Calculated properties

| Compound | Space group | Case | Theory | Remark | Result | observed |
|---|---|---|---|---|---|---|
| Ag$_{2}$CdSiTe$_{4}$(110) surface | I-4, #82 | - | r²SCAN | on (110), next to Ag, Cd and Te | r2SCAN final-state (FS) energy of H$_{2}$ split into neighbouring adsorbates 0.36 eV | - |
| SrPbCl$_{2}$F$_{2}$ | P4mm, #99 | - | QSGW with the vertex | - | quasiparticle band gap from QSGW including vertex corrections 6.85 eV; minimum direct band gap from QSGW with vertex corrections 7.03 eV | - |
| NiIr$_{8}$ | I4/mmm, #139 | - | r²SCAN | - | crystallographic density D$_{x}$ 21.23 g/cm³; E$_{hull}$ (compound itself excluded from the hull) 33 meV atom⁻¹; cohesive energy E$_{c}$ 6.82 eV atom⁻¹; electronic DOS g(E$_{F}$) 1.06 per eV per atom | - |
| NaSbF$_{4}$ | P2$_{1}$/c, #14 | - | r²SCAN+rVV10 | - | net magnetization 0.00 μ_B/atom | - |
| NbWB | Cmcm, #63 | - | r²SCAN | - | crystallographic density D$_{x}$ 12.34 g/cm³; E$_{hull}$ (compound itself excluded from the hull) 19 meV atom⁻¹; cohesive energy E$_{c}$ 7.41 eV atom⁻¹; electronic DOS g(E$_{F}$) 0.30 per eV per atom | - |
| Mg$_{2}$Pt$_{2}$Ga(112) surface | Immm, #71 | - | r²SCAN | - | workfunction 4.21 eV | - |
| half-Heusler NbCoSb(210) surface | - | - | r²SCAN+rVV10 | - | surface energy 1.61 J/m² | - |
| Ce$_{3}$TlO(100) surface | Pm-3m, #221 | - | r²SCAN+rVV10 | - | surface energy 1.15 J/m² | - |
| AgCuSe$_{2}$(102) surface | P4$_{2}$/ncm, #138 | - | r²SCAN | may be polar | surface energy 0.23 J/m² | - |
| Pr$_{2}$Ni$_{3}$Ga | R-3m, #166 | - | PBEsol | - | volume per atom 16.9 A^3/atom | - |
| IrAsTe(210) surface | P2$_{1}$3, #198 | - | r²SCAN+rVV10 | may be polar | surface energy 1.72 J/m² | - |
| HfSiO$_{4}$ | I4$_{1}$/amd, #141 | start: r²SCAN | GW (G0W0 from r²SCAN) | - | calculated electronic band gap 8.22 eV | HfSiO4 (amorphous): band gap = 6.0 eV |
| Ag$_{4}$BeGa$_{3}$(SO$_{4}$)$_{8}$ | P1, #1 | - | r²SCANh | the magnetic order is undecided | largest atomic magnetic moment 0.51 μ_B; net magnetization 0.02 T | - |
| stannite Cu$_{2}$ZnSiTe$_{4}$ | - | - | r²SCAN | - | shear modulus 28 GPa; E 72 GPa | - |
| K$_{2}$AuBi | Cmcm, #63 | - | r²SCAN | - | shear modulus 7 GPa; E 19 GPa | - |
| TaWN | P4/nmm, #129 | - | r²SCAN | - | shear modulus 192 GPa; E 485 GPa | - |
| Ba$_{2}$Zn$_{3}$Ga$_{5}$ | P-4m2, #115 | - | r²SCAN+rVV10 | - | shear modulus 31 GPa; E 79 GPa | - |
| AgMn$_{6}$As$_{7}$O$_{24}$ | P2$_{1}$/m, #11 | - | r²SCAN+U | - | net magnetization 0.00 μ_B/atom | - |
| As$_{2}$Te$_{3}$ | P2$_{1}$/c, #14 | - | r²SCAN+rVV10 | - | volume per atom 30.8 A^3/atom | As2Te3 (C2/m): volume = 28.35 Å³/atom (300 K, diffraction) |
| B$_{4}$C | Cm, #8 | Cr$_\text{B}$ defect | the study of a defect in HSE06 (with r²SCAN's lattice and size correction) | - | donor level below the CBM (HSE06) 2.63 eV; HSE06 defect acceptor level above the VBM 2.73 eV; deepest defect level from the nearest band edge (HSE06) 1.16 eV | - |
| BaLaCuS$_{3}$(101) surface | Pnma, #62 | - | r²SCAN+rVV10 | - | ionization potential (IP) 4.32 eV | - |
| CeIrZn$_{2}$ | Cmcm, #63 | - | r²SCAN | - | net magnetization 0.00 μ_B/atom | - |
| K$_{2}$Au$_{3}$Pb | Pmma, #51 | - | r²SCAN | - | net magnetization 0.00 μ_B/atom | - |
| ScAlO$_{3}$ perovskite(121) surface | Pnma, #62 | - | r²SCAN | - | depth of the conduction band minimum below the vacuum level in semilocal DFT 2.43 eV; semilocal ionization energy 7.62 eV | - |